formula & symmetry & system & lab value & method & remark & result \\
\hline
ordered HfS0.5SeTe0.5 & P3m1 & - & - & r2SCAN+rVV10 & - & electronic density of states near the Fermi level (within about 0.2 eV) 0.132 states/eV per atom \\
Mg2SCl2 & R-3m & - & - & r2SCAN+D3(BJ) & - & heat of formation -2.0 eV/atom \\
strontium copper iodide (Sr2CuI6) & C2/m & - & - & DFT (LDA) & - & electronic density of states near the Fermi level (within about 0.2 eV) 0.760 states/eV per atom; maximum spin magnetic moment on a single atom 0.001 Bohr magnetons \\
ordered In0.25Ga0.75P0.25Sb0.75 & P3m1 & under uniaxial strain of -2% in the [1-100] direction & - & DFT-HSE06 & - & volume 28 Å^3/atom \\
intermetallic SrMgZrPt2 & I-4m2 & - & - & LDA+SOC & - & electronic density of states near the Fermi level (within about 0.2 eV) 0.736 states/eV per atom \\
intermetallic CaAg3Zn2 & Cmmm & - & - & DFT (LDA) & - & electronic density of states near the Fermi level (within about 0.2 eV) 0.433 states/eV per atom \\
Pb2CdS2Se & P-3m1 & - & - & DFT-PBEsol & - & volume 24 Å^3/atom \\
hafnium nickel phosphide (HfNiP) & P-6m2 & under biaxial strain of +2.4% in the (0001) plane, other dimensions fixed & - & DFT-r2SCAN & - & electronic density of states near the Fermi level (within about 0.2 eV) 0.540 states/eV per atom; Fermi velocity averaged over the Fermi surface 4.206 10⁵ m/s; elastic strain energy 25.51 meV/atom; average in-plane stress (tensile positive) 11.16 GPa \\
intermetallic Sr2PtAl & R3m & under uniaxial strain of +1% in the [11-20] direction & - & DFT-PBEsol & without LO-TO splitting & ω_max(Γ) 303 cm⁻¹ \\
intermetallic Ta2CuAl & I4/mmm & - & - & SOGGA & doubtful & c-axis Drude plasma frequency 3.023 eV \\
ZnAl2ZrN4 & Pm & - & - & DFT-PBEsol & - & me* 0.35 m_0 \\
xenotime-type LuPO4 & - & under uniaxial strain of -1.5% in the [001] direction & - & PET-OMat-S (machine-learned potential) & - & elastic strain energy 2.504 meV/atom; longitudinal stress in uniaxial tension (+) or compression (−) -4.732 GPa \\
intermetallic Zr2TiRh & P4/mmm & - & - & r2SCAN+rVV10 & - & volume 19 Å^3/atom \\
Rb2PdAsP & P21/m & under biaxial strain of +2.4% in the (001) plane, other dimensions fixed & - & DFT-PBEsol & - & lowest ω_opt(Γ) (< 0 if imaginary) 36.55 cm⁻¹ \\
NaLi2Ag3C6 & R32 & - & - & r2SCAN+D3(BJ)-ATM+SOC & - & hole effective mass mh* harmonically averaged over directions 1.348 m_0; energy relative to the composition-weighted average of LiAgC2 and NaAgC2 in their P-6m2 forms 1.727 meV/atom \\
1T-PtSe2 & P-3m1 & - & volume = 20.18 Å³/atom (diffraction) & DFT (LDA) & doubtful: it relaxed to a cell whose proportions differ from the given one's by over 8% & volume 19 Å^3/atom \\
intermetallic SrMgPt2Ga4 & Amm2 & - & - & DFT-r2SCAN & - & electronic density of states near the Fermi level (within about 0.2 eV) 0.304 states/eV per atom \\
Ge3Sc2SeTe5 & R3m & - & - & DFT-HSE06 & - & electronic density of states near the Fermi level (within about 0.4 eV) 0.146 states/eV per atom \\
tantalum niobium platinum sulfide (Ta2NbPtS8) & Pmm2 & - & - & HSE06+D3(BJ) & - & calculated energy band gap 0.0 eV \\
Ga2TeS & P63mc & +2.4% biaxial strain in the (0001) plane & - & r2SCAN+D3(BJ) & - & calculated smallest valence-to-conduction band gap at the same k-point 0.967 eV \\
ordered Hg0.25Mg0.5Zn0.25Se0.25Te0.75 & Amm2 & - & - & DFT-PBEsol & - & hole effective mass mh* harmonically averaged over directions 0.222 m_0; Voigt–Reuss–Hill shear modulus 14.61 GPa; Young's modulus (Voigt–Reuss–Hill average) 39.22 GPa; Γ-point frequency of the computational cell's topmost phonon branch 281.0 cm⁻¹; energy relative to the composition-weighted average of HgZn3SeTe3 and HgMg3SeTe3 in their Amm2 forms 26.14 meV/atom; Poisson's ratio (Voigt–Reuss–Hill average) 0.342 \\
MnCo5Ni2 & I4/mmm & - & - & DFT-HSE06 & - & net magnetic moment μ 1.9 μB/atom \\
Ti3VC2Si2 & P3m1 & - & - & MACE-MPA-0 (machine-learned potential) & - & elastic tensor component C44 129.0 GPa; Poisson's ratio (Voigt–Reuss–Hill average) 0.240; speed of sound (longitudinal, polycrystalline) 8.247 km/s; S-wave velocity of the polycrystalline material 4.826 km/s; Debye temperature from elastic wave velocities 685.9 K \\
manganese tantalum gallium carbide (MnTaGaC) & P-3m1 & - & - & MACE-MPA-0 (machine-learned potential) & - & heat of formation -0.3 eV/atom \\